{"compound": "trigonal Zn₂Ag₂LaMg", "space_group": "P3̄m1, #164", "method": "rev-vdW-DF2", "average volume per atom [Å^3/atom]": 20.8}
{"compound": "Ca2NiPtGa", "space_group": "Cm", "method": "PBEsol", "average volume per atom [Å^3/atom]": 19.7}
{"compound": "tetragonal Zn₂CuTa₃", "space_group": "P4/mmm, #123", "method": "r2SCAN", "average volume per atom [Å^3/atom]": 15.4}
{"compound": "InSn", "space_group": "I41/amd", "method": "PET-MAD-S 1.6 (machine-learned potential)", "average volume per atom [Å^3/atom]": 26.6}
{"compound": "rhombohedral ordered Ge₀.₂₅Si₀.₇₅", "space_group": "R3̄m, #166", "method": "HSE06", "average volume per atom [Å^3/atom]": 20.7}
{"compound": "tetragonal MoNaLiO₄", "space_group": "I4̄, #82", "method": "r2SCAN", "average volume per atom [Å^3/atom]": 16.0}
{"compound": "monoclinic GaAlY₂O₆", "space_group": "P2₁/c, #14", "method": "MACE-MPA-0+D3(BJ) (machine-learned potential)", "average volume per atom [Å^3/atom]": 10.7}
{"compound": "orthorhombic Al₄InAs₃P₂", "space_group": "Imm2, #44", "method": "PET-OMAD-S (machine-learned potential)", "average volume per atom [Å^3/atom]": 22.8}
{"compound": "rhombohedral Pb₂Si₃", "space_group": "R3̄m, #166", "method": "BEEF-vdW", "average volume per atom [Å^3/atom]": 29.0}
{"compound": "orthorhombic CoIrGeSi", "space_group": "Pmn2₁, #31", "method": "HISS+SOC", "average volume per atom [Å^3/atom]": 13.1}
{"compound": "orthorhombic ZnHgCd₂Se₂S₂", "space_group": "Pmm2, #25", "method": "OFR2", "average volume per atom [Å^3/atom]": 25.2}
{"compound": "rhombohedral TaV₂WC₄", "space_group": "R3m, #160", "method": "HSE06", "average volume per atom [Å^3/atom]": 9.7}
{"compound": "In4AsSb3", "space_group": "Pmm2", "method": "r2SCAN50", "average volume per atom [Å^3/atom]": 32.0}
{"compound": "zinc-blende ZnS", "space_group": "F-43m", "system": "-2% uniaxial strain along [001]", "method": "PBEsol+U+D3(BJ)-ATM", "average volume per atom [Å^3/atom]": 18.9, "observed": "unstrained ZnS (F-43m): volume 20.51 Å³/atom (diffraction)"}
{"compound": "orthorhombic Hf₂ScN", "space_group": "Cmmm, #65", "method": "LDA", "average volume per atom [Å^3/atom]": 16.7}
{"compound": "monoclinic Bi₂Mg₂S₄IBr", "space_group": "Cm, #8", "method": "LDA", "average volume per atom [Å^3/atom]": 23.8}
{"compound": "tetragonal CoMo", "space_group": "P4/mmm, #123", "system": "-1% biaxial strain in the (001) plane", "method": "r2SCAN", "average volume per atom [Å^3/atom]": 12.5}
{"compound": "YScO4", "space_group": "Cm", "system": "at 9 GPa", "method": "r2SCAN+D3(BJ)-ATM", "average volume per atom [Å^3/atom]": 11.1}
{"compound": "MgCdZn2Se2S2", "space_group": "C2", "method": "MACE-MPA-0 (machine-learned potential)", "average volume per atom [Å^3/atom]": 24.1}
{"compound": "rhombohedral ordered Cs₀.₅Rb₀.₅H", "space_group": "R3m, #160", "method": "mBEEF", "average volume per atom [Å^3/atom]": 31.9}
{"compound": "orthorhombic BeHgMgS₃", "space_group": "Imm2, #44", "system": "-4.5% biaxial strain in the (001) plane", "method": "PBEsol", "average volume per atom [Å^3/atom]": 19.4}
{"compound": "ThCr2Si2-type Co₂SrSi₂", "space_group": "I4/mmm, #139", "system": "-0.5% biaxial strain in the (001) plane", "method": "r2SCAN", "average volume per atom [Å^3/atom]": 16.5}
{"compound": "monoclinic Ni₂ReCa₂", "space_group": "C2/m, #12", "method": "HSE06", "average volume per atom [Å^3/atom]": 19.2}
{"compound": "Al4PAsSb2", "space_group": "P-4m2", "method": "PET-OMat-S (machine-learned potential)", "average volume per atom [Å^3/atom]": 26.0}
{"compound": "tetragonal ordered In₀.₇₅Ga₀.₂₅Sb", "space_group": "I4̄2m, #121", "method": "PBEsol", "average volume per atom [Å^3/atom]": 33.0}
{"compound": "Sc3TaO7", "space_group": "C2221", "method": "HSE06", "average volume per atom [Å^3/atom]": 11.6}
{"compound": "triclinic Bi₅SbWO₁₂", "space_group": "P1, #1", "system": "+4.5% biaxial strain in the (010) plane", "method": "PBEsol", "average volume per atom [Å^3/atom]": 15.9}
{"compound": "tetragonal RuNa₂ClBr₅", "space_group": "I4mm, #107", "method": "PET-OMat-S (machine-learned potential)", "average volume per atom [Å^3/atom]": 34.8}
{"compound": "trigonal Ga₅InSb₆", "space_group": "P3m1, #156", "method": "PET-OMAD-S (machine-learned potential)", "average volume per atom [Å^3/atom]": 29.5}
{"compound": "orthorhombic Rb₂P₂SO₅", "space_group": "Imm2, #44", "method": "r2SCAN", "average volume per atom [Å^3/atom]": 20.6}
{"compound": "orthorhombic zinc gallate", "space_group": "Cmcm, #63", "method": "r2SCAN", "average volume per atom [Å^3/atom]": 9.5}
{"compound": "triclinic Ge₂AlGa₃O₈", "space_group": "P1, #1", "method": "PBEsol", "average volume per atom [Å^3/atom]": 14.4}